Simulation summary

cubic gallium arsenide / PET-OMat-S (machine-learned potential) / Vickers hardness (empirical estimate): 5.781 GPa / longitudinal speed of sound in a polycrystal: 4.672 km/s / transverse speed of sound in a polycrystal: 2.756 km/s / elastic Debye temperature: 316.0 K; vs measured: Vickers hardness = 6.8 GPa (load 0.5 N, 295 K), longitudinal speed of sound = 5.15 km/s (acoustic velocity for backward Brillouin scattering), transverse speed of sound = 3.35 km/s (single crystal, 300 K, piezoelectrically active shear mode), Debye temperature = 360 K (zinc blende, calorimetric)
diamond-cubic germanium (Fd-3m) / PBEsol / Vickers hardness (empirical estimate): 6.921 GPa / longitudinal speed of sound in a polycrystal: 4.964 km/s / transverse speed of sound in a polycrystal: 2.967 km/s / elastic Debye temperature: 342.9 K; vs measured: Knoop hardness = 750 kgf/mm², longitudinal speed of sound = 5.41 km/s, transverse speed of sound = 3.207 km/s (cubic, 0 K), Debye temperature = 378 K (diamond)
cubic InAs (indium arsenide) (Pa-3) / PET-OMat-S (machine-learned potential) / Vickers hardness (empirical estimate): 3.673 GPa / longitudinal speed of sound in a polycrystal: 3.666 km/s / transverse speed of sound in a polycrystal: 2.040 km/s / elastic Debye temperature: 225.6 K; vs measured: InAs (F-43m): longitudinal speed of sound = 4.2 km/s, transverse speed of sound = 2.35 km/s, Debye temperature = 249 K (bulk value); InAs (sphalerite, F-43m): Vickers hardness = 3.3 GPa